{"formula": "B2 ZrRu", "xc": "CHGNet 0.3.0 (machine-learned potential)", "volume [Å³ per atom]": 17.6, "measured": "volume 17.16 Å³/atom (diffraction)"}
{"formula": "TiTaWVC₂", "sg": "Pm", "case": "+2.25% axial strain in the [100] direction", "xc": "r2SCAN meta-GGA", "lattice constant a [Å]": 5.324, "lattice constant b [Å]": 3.011, "lattice constant c [Å]": 9.468, "density [g/cm³]": 10.67, "mean distance to the nearest neighbour [Å]": 2.108, "shortest distance from V to its first shell of neighbours [Å]": 2.067}
{"formula": "Ba₂ZrPbO₆", "sg": "P4/mmm", "xc": "SevenNet-0 (machine-learned potential)", "volume [Å³ per atom]": 15.9}
{"formula": "Si₃GeC₂", "sg": "Cc", "case": "ε_biax = -2.4% in the (001) plane", "xc": "CHGNet 0.3.0 (machine-learned potential)", "volume [Å³ per atom]": 12.9}